DFT results

monoclinic scandium silver telluride ScAgTe2 (space group P2/m, No. 10) by HSE12s => calculated band gap 1.19 eV
tetragonal CoPtNi2 intermetallic (space group P4mm, No. 99), Ir dopant on a Pt site (Ir_Pt), 1 of 8 replaced by r²SCAN => lattice constant a 2.614 Å, lattice constant c 6.995 Å, mean distance from the doped site to its 12 nearest neighbours 2.604 Å, change in volume per atom -0.216 %
orthorhombic rubidium manganese sulfide Rb2Mn3S4 (space group Ibam, No. 72), neutral O interstitial (O_i), 36-atom supercell by PBEsol0 (remark: not the ground state; doubtful) => calculated widest gap near the Fermi level 2.243 eV
trigonal tantalum tungsten nitride Ta2WN3 (space group P31m, No. 157) by r²SCAN => lattice constant a 5.187 Å, lattice constant c 2.900 Å
orthorhombic Sc3CP (space group Cmcm, No. 63), F dopant on a C site (F_C), 1 of 6 replaced by PBEsol => substitution energy -3.75 eV
α-PbO2 (space group Pbcn) by PBEsol => lattice constant a 5.066 Å, lattice constant b 5.932 Å, lattice constant c 5.479 Å; vs lab value: a = 4.948, b = 5.951, c = 5.497 Å (diffraction, on the paper's own axes)
orthorhombic Ti2Ru intermetallic (space group Cmcm, No. 63) by r²SCAN => lattice constant a 3.093 Å, lattice constant b 13.30 Å, lattice constant c 4.431 Å, density 7.171 g/cm³, mean distance to the nearest neighbour 2.600 Å, shortest distance between two atoms 2.580 Å
orthorhombic TeSe (space group P2_12_12_1, No. 19) by PBEsol => formation energy 0.08 eV per atom
tetragonal La4SbTe7 (space group P-4m2, No. 115), neutral missing Te atom (v_Te) (site 3 of 5), 24-atom supercell by r²SCAN (remark: doubtful: the k-mesh, or the interpolation on it, may be too coarse) => density of states within about 0.4 eV of the Fermi level 0.162 states/eV per atom
tetragonal silver indium selenide, Tl dopant on an In site (Tl_In), 1 of 8 replaced by PET-OMat-S (machine-learned potential) => substitution energy 0.93 eV
Rb12In11GeAs12 (space group Cm) by r²SCAN => lattice constant a 18.02 Å, lattice constant b 13.37 Å, lattice constant c 11.31 Å
monoclinic InGaAl2B2Sb6 (space group C2, No. 5) by PET-OMAD-S (machine-learned potential) => bulk modulus 60 GPa
tetragonal LaAuIn5 intermetallic (space group P4/mmm, No. 123), neutral La-on-In antisite (La_In) (12-fold site), 28-atom supercell by PBEsol => density of states within about 0.4 eV of the Fermi level 0.442 states/eV per atom
orthorhombic CrCo5 intermetallic (space group Amm2, No. 38) by PBEsol (remark: doubtful) => density of states within about 0.2 eV of the Fermi level 1.129 states/eV per atom, spin polarisation near the Fermi level -13.71 %, shear modulus (Hill average) 135.0 GPa, Young's modulus (Hill average) 342.1 GPa, largest spin moment on one atom 1.388 μB, Poisson's ratio (Hill average) 0.267
orthorhombic vanadium tungsten silicide VW4Si10 (space group Fmmm, No. 69) by N12 => density of states within about 0.4 eV of the Fermi level 0.238 states/eV per atom
tetragonal CoAgCu4 intermetallic (space group P4mm, No. 99), (110) face, 7.3 Å slab by r²SCAN => surface energy 1.48 J/m²
triclinic Sr3NiAg intermetallic (space group P-1, No. 2), neutral B interstitial (B_i), pure-element reservoirs, 30-atom supercell by r2SCAN+rVV10 => formation energy -0.21 eV
HfZr2Ti3N6 (space group P2/m), B substituting for N (next to 4 Ti and 2 Zr), 1 in 12 by SG4 => density of states within about 0.4 eV of the Fermi level 0.393 states/eV per atom
trigonal cadmium zinc sulfide Cd5Zn3S8 (space group P3m1, No. 156) by r²SCAN => lattice constant a 4.011 Å, lattice constant c 26.58 Å
orthorhombic AuAg14Bi intermetallic (space group Amm2, No. 38), neutral missing Ag atom (v_Ag) (site 3 of 7), 32-atom supercell by LDA => density of states within about 0.4 eV of the Fermi level 0.297 states/eV per atom
tetragonal Fe2CrCSn (space group P4/mmm, No. 123), Mn dopant on a Cr site (Mn_Cr), 25% Mn-doped by AM05 => density of states within about 0.4 eV of the Fermi level 0.969 states/eV per atom, spin polarisation near the Fermi level -24.47 %, net spin moment of the cell 11.74 μB, largest spin moment on one atom 1.672 μB
tetragonal TaW4Ir5 intermetallic (space group P4/mmm, No. 123) by PBEsol => lowest optical phonon at the zone centre (negative if imaginary) 52.76 cm⁻¹
tetragonal WPd2 intermetallic (space group I4/mmm, No. 139) by LDA => density of states within about 0.4 eV of the Fermi level 0.735 states/eV per atom
monoclinic indium aluminum antimonide InAl2Sb3 (space group Cc, No. 9), (010) face, 13.3 Å slab by r2SCAN+D3(BJ) => calculated band gap 0.99 eV
monoclinic manganese chromium oxide Mn4CrO8 (space group C2/m, No. 12), neutral Mn self-interstitial (Mn_i), pure-element reservoirs, 26-atom supercell by PBEsol (remark: not the ground state) => formation energy -1.22 eV
monoclinic copper hafnium sulfide Cu2HfS3 (space group C2/m, No. 12) by SOGGA => calculated smallest direct gap 0.607 eV
hexagonal niobium tungsten aluminum carbide Nb2WAlC2 (space group P6_3mc, No. 186), neutral W-on-Al antisite (W_Al), 48-atom supercell by HSE06 => density of states within about 0.4 eV of the Fermi level 0.317 states/eV per atom
cubic strontium bismuth telluride Sr4BiTe3 (space group Pm-3m, No. 221), neutral Bi-on-Sr antisite (Bi_Sr) (next to 6 Te), 32-atom supercell by HSE06 => density of states within about 0.4 eV of the Fermi level 0.432 states/eV per atom
Sc3Ir3BGe2 (space group P31m), neutral B interstitial, 27-atom cell by r²SCAN => largest shift of a host atom 0.876 Å
orthorhombic K2ZnPo2 (space group Ibam, No. 72), neutral missing K atom (v_K), 30-atom supercell by r²SCAN => mean outward shift of the defect site's first shell of neighbours -0.019 Å, largest shift of a host atom 0.146 Å
trigonal Ru10CuRh5Pt4 intermetallic (space group P3m1, No. 156), well-separated dopants by HISS (remark: doubtful: it includes the strain energy of another functional's geometry) => interaction energy of the pair (negative for attraction) -0.025 eV
monoclinic Zn4SSe3 (space group Cm, No. 8), (010) face, 9.8 Å slab by HSE06 => calculated band gap 2.94 eV